First-principles data

| formula | space group | functional | remark | result | measured |
|---|---|---|---|---|---|
| Ag₂CrO₄ (silver(I) chromate) | Pnma | r2SCAN+D3 | D3 may have made this false | cell length a 9.969 angstrom; lattice parameter b 6.919 angstrom; c 5.452 angstrom | a = 10.065, b = 7.013, c = 5.538 Å (powder X-ray diffraction, on the paper's own axes) |
| monoclinic zinc tungsten oxide | - | B3LYP | - | cell length a 4.732 angstrom; lattice parameter b 5.834 angstrom; c 4.950 angstrom; ∠(a, c) 90.95 degrees | a = 4.689 Å (single crystal, 293 K, single-crystal X-ray diffraction, on the paper's own axes) |
| EuCdGeS₄ | Ama2 | r2SCAN0 | - | cell length a 10.331 angstrom; lattice parameter b 10.232 angstrom; c 6.450 angstrom | - |
| rhombohedral tetraboron carbide | - | rev-vdW-DF2 | - | cell length a 5.635 angstrom; c 12.091 angstrom | a = 5.6, c = 12.1 Å |
| Ni2ZrSn | Fm-3m | r2SCAN+D3 | - | cell length a 6.232 angstrom | a = 6.27 Å (MnCu2Al type (Heusler), X-ray powder diffraction) |
| tetragonal Mn2Sb | P4/nmm | revPBE+D3 | - | cell length a 3.847 angstrom; c 6.315 angstrom | a = 4.088 Å (tetragonal) |
| NaCl-type caesium fluoride | - | optB88-vdW | - | cell length a 5.993 angstrom | a = 6.01 Å (cF8) |
| RuSe2 | Pa-3 | HSEsol | - | cell length a 5.885 angstrom | a = 5.93 Å (C2 (pyrite type), diffraction) |
| CeCu₂Si₂ | I4/mmm | revPBE+D3 | - | cell length a 3.991 angstrom; c 9.679 angstrom | a = 4.1, c = 9.924 Å (ThCr2Si2 type, powder, 300 K, X-ray diffraction) |
| BaNd₂ZnO₅ | I4/mcm | revPBE+D3 | - | cell length a 6.766 angstrom; c 11.596 angstrom | a = 6.76, c = 11.546 Å (tetragonal, x-ray powder Rietveld refinement) |
| orthorhombic barium carbonate | Pnma | rev-vdW-DF2 | - | cell length a 6.350 angstrom; lattice parameter b 5.338 angstrom; c 8.923 angstrom | a = 6.428, b = 5.313, c = 8.896 Å (diffraction, on the paper's own axes) |
| Ba₂Cu₃O₄Cl₂ | I4/mmm | DFT (LDA) | - | cell length a 5.409 angstrom; c 13.609 angstrom | a = 5.517, c = 13.808 Å (diffraction) |
| SrSn₂Se₄ | Fdd2 | revPBE+D3 | it relaxed far from the starting structure | cell length a 20.706 angstrom; lattice parameter b 20.808 angstrom; c 14.800 angstrom | a = 21.892, b = 21.893, c = 13.547 Å (293 K, diffraction, on the paper's own axes) |
| D019 Mn₃Ge | - | r2SCANh | - | cell length a 5.649 angstrom; c 4.487 angstrom | a = 5.36, c = 4.32 Å (hexagonal DO19) |
| CdSb (cadmium monoantimonide) | Pbca | OFR2 | - | cell length a 6.469 angstrom; lattice parameter b 8.228 angstrom; c 8.564 angstrom | a = 6.471 Å (286 K, on the paper's own axes) |
| 8H hexagonal perovskite LiBa₄Ta₃O₁₂ | - | DFT (r2SCAN) | - | cell length a 5.798 angstrom; c 19.141 angstrom | a = 5.802, c = 19.085 Å (8H perovskite) |
| α-ZrSi | Pnma | vdW-DF3-opt2 | - | cell length a 6.992 angstrom; lattice parameter b 3.785 angstrom; c 5.304 angstrom | a = 6.993, b = 3.784, c = 5.3 Å (powder, Debye-Scherrer XRD, on the paper's own axes) |
| wulfenite (PbMoO4) | I41/a | RPBE | - | cell length a 5.580 angstrom; c 12.624 angstrom | a = 5.43, c = 12.11 Å (wulfenite) |
| BiPS₄ (bismuth tetrathiophosphate) | Ibca | DFT (r2SCAN) | - | cell length a 11.213 angstrom; lattice parameter b 10.667 angstrom; c 19.831 angstrom | a = 10.601, b = 11.112, c = 19.661 Å (diffraction, on the paper's own axes) |
| CeIn₃ | Pm3̄m | RPBE | - | cell length a 4.776 angstrom | a = 4.68 Å (AuCu3 type) |
| 1T-ZrS2 | P-3m1 | BEEF-vdW | - | cell length a 3.697 angstrom; c 6.280 angstrom | a = 3.663, c = 5.827 Å (C6) |
| antifluorite potassium monoxide | Fm3̄m | r2SCAN+D4 | - | cell length a 6.345 angstrom | a = 6.436 Å (anti-fluorite, 298 K) |
| rutile NiF2 | P42/mnm | DFT (PBEsol) | - | cell length a 4.637 angstrom; c 3.043 angstrom | a = 4.651, c = 3.084 Å (tetragonal) |
| ThCr2Si2-type BaPd₂As₂ | - | PBE+D3 | - | cell length a 4.463 angstrom; c 10.374 angstrom | a = 4.489, c = 10.322 Å (ThCr2Si2-type tetragonal, single crystal, 300 K, powder X-ray diffraction) |